Crystal  Symmetry  Case  Method  Remark  Volume [Å³ per atom]  experiment
rhombohedral BSiPN$_{4}$  R3, #146  -  MACE-MPA-0 (machine-learned potential)  -  12.0  -
monoclinic LaAlSeS  Pm, #6  -1.6% isotropic strain within the (001) plane  DFT (r2SCAN)  -  23.5  -
Na2TlInCl4  P2/m  -  MACE-MPA-0 (machine-learned potential)  -  28.7  -
rhombohedral Au$_{3}$NbSeTe$_{3}$  R3m, #160  -  PET-OMAD-S (machine-learned potential)  -  29.5  -
monoclinic RbLiCdO$_{2}$  C2/m, #12  -  DFT (r2SCAN)  -  16.2  -
tetragonal Y$_{3}$RuZn$_{2}$  P4/mmm, #123  -  HISS  -  21.9  -
cubic SrPbAlTaO$_{6}$  F$\bar{4}$3m, #216  -  MACE-MPA-0 (machine-learned potential)  -  12.4  -
orthorhombic MnO  Cmc2$_{1}$, #36  -  hybrid DFT (HSE06)  doubtful: it relaxed to a cell whose proportions differ from the given one's by over 8%  13.2  MnO (Fm-3m): volume = 10.96 Å³/atom (diffraction)
AgZnAlS3  Cm  -  rev-vdW-DF2  -  20.7  -
monoclinic YGe$_{2}$  P2$_{1}$/m, #11  -  hybrid DFT (HSE06)  -  21.4  -
tetragonal CoTeO  P4/nmm, #129  -  OFR2  -  17.3  -
cubic VFeCoZn  F$\bar{4}$3m, #216  -  SevenNet-l3i5 (machine-learned potential)  -  11.7  -